Simulation summary

Compound & Symmetry & Method & Mean atomic volume [Å³ per atom] & measured \\
\hline
orthorhombic Cd1 Pt1 Si1 & No. 62 & PET-OMAD-S (machine-learned potential) & 16.5 & - \\
cubic BAs & F-43m & DFT (LDA) & 13.3 & volume 13.63 Å³/atom (diffraction) \\